Calculated properties

In the lab, MgO5Ti2 (Cmcm) shows a volume of 11.37 Å³/atom (diffraction). Within revTPSS, pseudobrookite-type MgO$_5$Ti$_2$ is found to have a volume of 11.5 Å³ per atom. SrSn2Se4 (space group Fdd2) (on the r2SCAN+rVV10 structure) was studied in mBJ (remark: it relaxed far from the starting structure), where its calculated band gap equals 1.66 eV. Within vdW-DF3-opt2, A15 Mo3Al (space group Pm-3n) is found to have a volume of 15.1 Å³ per atom. Within r2SCAN+D3, AgTi$_2$ (space group No. 139) is found to have a volume of 16.7 Å³ per atom.